* SiO2 (Ima2), -1% uniaxial strain along [100]: DFT-PBEsol volume 18.2 Å³/atom [measured: unstrained SiO2 (P3221): volume = 12.58 Å³/atom (298 K, diffraction)]
* Cd4 Pt1 (Ccce, No. 68): DFT (LDA) volume 22.1 Å³/atom
* Br1 I1 Pb1 (P3m1, No. 156), +1.6% (0001) biaxial strain: DFT (LDA) volume 36.2 Å³/atom
* SnGe2Te3 (P4/mmm), at 4 GPa: PET-OMat-S (machine-learned potential) volume 26.8 Å³/atom
* cobalt monoaluminide (P2₁3, No. 198): RPBE volume 12.4 Å³/atom
* pyrite palladium diselenide, at 3 gigapascals: PET-MAD-S 1.6 (machine-learned potential) volume 19.7 Å³/atom [measured: PdSe2 (Pbca) at ambient pressure: volume = 21.20 Å³/atom (diffraction)]
* ordered CdS₀.₆Se₀.₂Te₀.₂ (R3m, No. 160): DFT-PBE volume 28.8 Å³/atom
* scandium mononitride (Fm3̄m, No. 225): DFT (LDA) volume 10.8 Å³/atom [measured: volume = 10.94 Å³/atom (diffraction)]
* C8 Nd1 Ni2 Tb1 (I4/mmm, No. 139): DFT-PBE volume 9.4 Å³/atom
* Mg2CdCaO4 (Cm): DFT-PBEsol volume 14.3 Å³/atom
* As1 Bi1 Ga1 In1 (R3m, No. 160): DFT-PBE volume 31.5 Å³/atom
* Fe1 I6 Pb2 (Fm3̄m, No. 225): DFT-PBE volume 34.0 Å³/atom
* Cd4 Se1 Te5 Zn2 (Pmm2, No. 25), +2.4% (010) biaxial strain: Stillinger-Weber (force field) volume 31.8 Å³/atom
* Ge5Sn (I-4m2): DFT (LDA) volume 24.4 Å³/atom
* CuAu-I ordered In₀.₅Ga₀.₅As: DFT-PBE volume 26.6 Å³/atom
* wurtzite magnesium telluride, at 2 gigapascals: PBE+D3(BJ) volume 31.4 Å³/atom [measured: MgTe (P63mc) at ambient pressure: volume = 33.00 Å³/atom (diffraction)]
* ordered Sn₀.₅Ge₀.₅O (Cm, No. 8): rev-vdW-DF2 volume 16.6 Å³/atom
* AlBiFe2O6 (R3), +1.5% uniaxial strain along [0001]: PET-OMat-S (machine-learned potential) volume 11.5 Å³/atom
* hcp elemental silver (P6₃/mmc, No. 194): DFT-PBEsol volume 16.6 Å³/atom [measured: volume = 17.81 Å³/atom (diffraction)]
* YBaCuRuO5 (P4mm), +1.6% biaxial strain in the (001) plane: DFT-PBEsol volume 12.8 Å³/atom
* TaSbO5 (Cmmm), at 10 GPa: PET-OMAD-S (machine-learned potential) volume 17.0 Å³/atom
* Ba1 Hf2 O6 Sn1 (P4/mmm, No. 123), at 2 gigapascals: rSCAN volume 14.0 Å³/atom
* Ca1 Sb2 Zn2 (P3̄m1, No. 164): DFT-PBEsol volume 24.8 Å³/atom [measured: volume = 25.50 Å³/atom (diffraction)]
* Ir6 Mg1 Si4 Zr1 (P6/mmm, No. 191): DFT-PBE volume 16.0 Å³/atom